DFT results

Crystal	Space group	Case	Functional	Remark	V/N [Å^3/atom]	expt.
tetragonal Ca₂TiGeN₄	I4̄, no. 82	-	DFT-PBEsol	doubtful: the cell's symmetry or starting geometry may have kept it from a lower structure	13.7	-
β-CuPd	-	+2% isotropic strain within the (001) plane	DFT-PBEsol	-	13.1	unstrained CuPd (Pm-3m): volume 13.34 Å³/atom (diffraction)
rhombohedral Y₂Ga₂AlN₅	R3̄m, no. 166	-	MACE-MPA-0+D3(BJ) (machine-learned potential)	-	11.1	-
trigonal WSSe	P3̄m1, no. 164	-	PBE+D3(BJ)	-	18.6	-
zinc-blende AlAs	F-43m	-4.5% biaxial strain in the (110) plane	DFT (r2SCAN)	-	21.6	unstrained AlAs (F-43m): volume 22.67 Å³/atom (diffraction)
Hf4ZrN5	R-3m	at 15 GPa	PET-MAD-S 1.6 (machine-learned potential)	-	11.1	-
vacancy-ordered double perovskite Cs₂SnCl₆	-	-1% isotropic strain within the (110) plane	DFT-PBE	-	34.2	unstrained Cs2SnCl6 (Fm-3m): volume 30.77 Å³/atom (diffraction)
cubic perovskite BaNbO₃	-	-	DFT-PBEsol	-	13.5	volume 13.18 Å³/atom (diffraction)
Si4Ge3C	P-43m	-1.5% biaxial strain in the (001) plane	GFN1-xTB (tight binding)	-	19.2	-
tetragonal NiCu₂Zn	P4/mmm, no. 123	pressurized to 6 GPa	PET-OMAD-S (machine-learned potential)	-	11.0	NiCu2Zn (P4/mmm) at ambient pressure: volume 12.01 Å³/atom (diffraction)
Cu	Fm-3m	-	GFN1-xTB (tight binding)	-	14.0	volume 11.83 Å³/atom (diffraction)
pyrochlore Lu₂Mn₂O₇	-	-	DFT-PBEsol	-	10.6	-
fcc Co	-	-	DFT-PBEsol	-	10.4	volume 11.13 Å³/atom (291 K, diffraction)
orthorhombic ordered Hf₀.₂₅Ti₀.₇₅N	Cmmm, no. 65	-1% isotropic strain within the (001) plane	PET-OMAD-S (machine-learned potential)	-	9.7	-
RhCo3	Pm-3m	-	MACE-MPA-0 (machine-learned potential)	-	12.0	-
trigonal In₂YAlN₄	P3m1, no. 156	+0.75% isotropic strain within the (0001) plane	PET-OMAD-S (machine-learned potential)	-	14.9	-
monoclinic ordered Ta₀.₅Nb₀.₅N	Cm, no. 8	-	DFT (r2SCAN)	-	10.8	-
Li2H2SbCl	Pm	-	PET-OMat-S (machine-learned potential)	-	19.1	-
2H-PbI₂	P3̄m1, no. 164	-	DFT (LDA)	-	39.0	volume 41.79 Å³/atom (diffraction)
CdAs2O6	P-31m	-	PET-OMAD-S (machine-learned potential)	-	11.3	volume 10.91 Å³/atom (293 K, diffraction)
cubic MnNi₂Si	Fm3̄m, no. 225	-	DFT-PBEsol	-	11.1	-
MgZnO2	F-43m	-	DFT-PBEsol	-	11.8	-
orthorhombic BiSeBr	Pnma, no. 62	-	r2SCAN+D3(BJ)	-	30.0	-
NdBi2O4Br	P4/mmm	-	DFT-PBE	-	18.5	volume 17.78 Å³/atom (diffraction)